Calculated properties

tetragonal LaNi2P2 (space group I4/mmm)
functional: BEEF-vdW
remark: without LO-TO splitting
highest zone-center phonon frequency: 309 cm-1

cubic Mg3GaN (space group Pm-3m)
functional: r2SCAN
remark: without LO-TO splitting
highest zone-center phonon frequency: 506 cm-1

NiZn8 (space group I4/mmm), on the lattice of NiAg8
functional: PET-OMat-S (machine-learned potential)
remark: without LO-TO splitting
highest zone-center phonon frequency: 127 cm-1

orthorhombic MoP2 (space group Cmc21)
functional: PET-MAD-S 1.6 (machine-learned potential)
remark: without LO-TO splitting
highest zone-center phonon frequency: 485 cm-1

Sr2Zn3Al5 (space group P-4m2)
functional: PBEsol
remark: without LO-TO splitting
highest zone-center phonon frequency: 337 cm-1

Hf3S (space group R-3c)
functional: PBEsol
remark: without LO-TO splitting
highest zone-center phonon frequency: 427 cm-1

trigonal Cd6SSe5 (space group P3m1)
functional: PBEsol
remark: without LO-TO splitting
highest zone-center phonon frequency: 275 cm-1

PdCoO2 delafossite, uniaxial strain ε = +0.75% along [1-100]
functional: r2SCAN
remark: without LO-TO splitting
highest zone-center phonon frequency: 713 cm-1
experimental value: unstrained PdCoO2 (delafossite, R-3m): highest zone-centre phonon 730 cm⁻¹ (single crystal)

rhombohedral ZrSn2Te6 (space group R-3)
functional: r2SCAN+D3(BJ)
remark: without LO-TO splitting
highest zone-center phonon frequency: 193 cm-1

orthorhombic PbSi3CGe3 (space group Pmm2), (100) in-plane biaxial strain of +3.6%
functional: PBEsol
remark: without LO-TO splitting
highest zone-center phonon frequency: 685 cm-1

marcasite-type NiSe2 (space group Pnnm)
functional: r2SCAN
remark: without LO-TO splitting
highest zone-center phonon frequency: 210 cm-1

monoclinic Mg3CdSSeTe2 (space group Cm), pressure: 3 GPa
functional: PBEsol
remark: without LO-TO splitting
highest zone-center phonon frequency: 347 cm-1

FeSbS (space group P21/c)
functional: PET-OMAD-S (machine-learned potential)
remark: without LO-TO splitting
highest zone-center phonon frequency: 417 cm-1

Sr2GeO4 (space group Ama2), -3% biaxial strain in the (010) plane, other dimensions held
functional: r2SCAN
remark: without LO-TO splitting
highest zone-center phonon frequency: 780 cm-1

monoclinic Ge3HfO8 (space group C2/m)
functional: PBEsol
remark: without LO-TO splitting
highest zone-center phonon frequency: 806 cm-1

rhombohedral MgSiO3 (space group R32), pressure: 6 GPa
functional: r2SCAN
remark: without LO-TO splitting
highest zone-center phonon frequency: 861 cm-1
experimental value: MgSiO3 (R-3) at ambient pressure: highest zone-centre phonon 802 cm⁻¹ (powder, 293 K, Raman spectroscopy)

hexagonal ordered W0.5Mo0.5Si (space group P-6m2)
functional: PBEsol
remark: without LO-TO splitting
highest zone-center phonon frequency: 441 cm-1

CuPt-ordered InAlP2 (space group R3m), -3% biaxial strain in the (0001) plane, other dimensions held
functional: GFN1-xTB (tight binding)
remark: without LO-TO splitting
highest zone-center phonon frequency: 412 cm-1

tetragonal Ca2ScO3Cl (space group P4/nmm)
functional: r2SCAN+D3(BJ)-ATM
remark: without LO-TO splitting
highest zone-center phonon frequency: 710 cm-1

hexagonal WSi2 (space group P6222), +1% uniaxial deformation along [1-100], cell otherwise fixed
functional: PBEsol
remark: without LO-TO splitting
highest zone-center phonon frequency: 416 cm-1
experimental value: WSi2 (I4/mmm): highest zone-centre phonon 450 cm⁻¹ (film, Raman scattering)

InGa3Al2As6 (space group Pmm2)
functional: r2SCAN
remark: without LO-TO splitting
highest zone-center phonon frequency: 372 cm-1

cubic RhPdCuAl (space group F-43m), ε_biax = +3% in the (111) plane, all other strains zero
functional: PET-OMAD-S (machine-learned potential)
remark: without LO-TO splitting
highest zone-center phonon frequency: 281 cm-1

cubic Ni7Cu (space group Fm-3m), in the unit cell of Pd7Cu
functional: PET-OMat-S (machine-learned potential)
remark: without LO-TO splitting
highest zone-center phonon frequency: 111 cm-1

Zr3S5Te (space group P3m1), +3% uniaxial strain along [11-20], other dimensions held
functional: r2SCAN+D3(BJ)
remark: without LO-TO splitting
highest zone-center phonon frequency: 331 cm-1